TPSS run on L12 Pd3V, +3% uniaxial strain along [001] finished: atomic volume = 15 A^3/atom; vs measured: unstrained Pd3V (I4/mmm): volume = 14.34 Å³/atom (diffraction)
PBEsol run on PtTa2Si2 [Immm, orthorhombic] finished: atomic volume = 15 A^3/atom
r²SCAN run on SnCdK2I6 [R3, rhombohedral] finished: atomic volume = 43 A^3/atom
r²SCAN run on Sc8AsP5Te2 [Immm, orthorhombic] finished: atomic volume = 21 A^3/atom
mBEEF run on Sn2Cd2MgSe5 [R-3m, rhombohedral] finished: atomic volume = 24 A^3/atom
PBEsol run on GaNaAsH [P63mc, hexagonal] finished: atomic volume = 18 A^3/atom
LDA run on Hg2ZnMgTe4 [I-42m, tetragonal] finished: atomic volume = 31 A^3/atom
LDA run on Ni3CoSiGe [P3m1, trigonal], at 9 GPa finished: atomic volume = 10 A^3/atom
LDA run on SnSi4C [Imm2], -3.6% biaxial strain in the (001) plane finished: atomic volume = 17 A^3/atom
PBEsol run on ZrCo3Ge2Si2 [Pm] finished: atomic volume = 13 A^3/atom
CHGNet 0.3.0 (machine-learned potential) run on Ni3PdTi2ZrP4 [Pm, monoclinic], -1.5% biaxial strain in the (001) plane finished: atomic volume = 14 A^3/atom
r²SCAN run on NiPt3 [P4/mmm, tetragonal] finished: atomic volume = 14 A^3/atom
PBEsol run on PbLa [Pm-3m, cubic] finished: atomic volume = 31 A^3/atom
SevenNet-l3i5 (machine-learned potential) run on NbScSr2O6 [Fm-3m, cubic] finished: atomic volume = 14 A^3/atom
r²SCAN run on Ga4Mn2Sc [I4/mmm, tetragonal] finished: atomic volume = 16 A^3/atom
PET-OMat-S (machine-learned potential) run on ordered Mo0.5W0.5B2 [R-3m, rhombohedral], R-3m order with 0% unlike pairs finished: atomic volume = 9 A^3/atom